{"formula": "Ge9Si", "sg": "R3m", "xc": "GGA-PBEsol", "lattice parameter a [angstrom]": 3.994, "unit-cell parameter c [angstrom]": 48.85, "ρ_calc [g/cm^3]": 5.031, "average nearest-neighbor distance ⟨dNN⟩ [angstrom]": 2.437, "minimum distance from Si to its nearest neighbors [angstrom]": 2.400, "longest Si bond length in the first coordination shell [angstrom]": 2.430}
{"formula": "Hf3ZrO8", "sg": "Pmm2", "case": "+2.4% biaxial strain in the (100) plane", "xc": "GGA-PBE", "V/N [A^3/atom]": 12}
{"formula": "hexagonal Ca3S2Se", "sg": "P-6m2", "xc": "GGA-PBEsol", "remark": "without LO-TO splitting", "highest optical phonon frequency at Γ [cm-1]": 320}
{"formula": "tetragonal LuPb2AsO6", "sg": "P4/mmm", "xc": "CHGNet 0.3.0 (machine-learned potential)", "V/N [A^3/atom]": 14}
{"formula": "trigonal Ga3AlP4", "sg": "P3m1", "case": "+2% uniaxial strain along [0001]", "xc": "HSE06@PBE", "calculated band gap Eg [eV]": 2.1}
{"formula": "tetragonal CoAgAl2", "sg": "P4/mmm", "case": "+2% uniaxial strain along [001], other dimensions held", "xc": "GGA-PBEsol", "min. optical phonon freq. at Γ (imag. as negative) [cm-1]": 81.97}
{"formula": "monoclinic Y3Sc2InN6", "sg": "Cm", "xc": "GGA-PBEsol", "enthalpy of formation [eV per atom]": -1.6}
{"formula": "tetragonal tungsten disilicide", "case": "-2% biaxial strain in the (001) plane", "xc": "GGA-PBE", "DOS within ~0.2 eV of EF [states/eV per atom]": 0.101, "E_strain [meV atom⁻¹]": 18.68, "mean in-plane stress σ∥ (positive = tensile) [GPa]": -10.96}
{"formula": "InAl2BN4", "sg": "P3m1", "xc": "GGA-PBEsol", "calculated band gap Eg [eV]": 1.1}
{"formula": "cubic SnHfO4", "sg": "F-43m", "xc": "DFT-LDA", "static dielectric constant": 4}
{"formula": "tetragonal Mn6InZnN2", "sg": "P4/mmm", "experimental value": "Mn6InZnN2 (alloy, Pm-3m): ordered moment 2.49 μB (for Mn, 10 K, neutron powder diffraction)", "xc": "GGA-PBEsol", "DOS within ~0.2 eV of EF [states/eV per atom]": 0.803, "spin polarization near EF [%]": -23.04, "largest atomic spin magnetic moment [μ_B]": 1.199}
{"formula": "Fe2Pt2Pd3", "sg": "I4/mmm", "xc": "GGA-PBEsol", "DOS within ~0.2 eV of EF [states/eV per atom]": 1.291, "spin polarization near EF [%]": -24.11, "largest atomic spin magnetic moment [μ_B]": 2.907}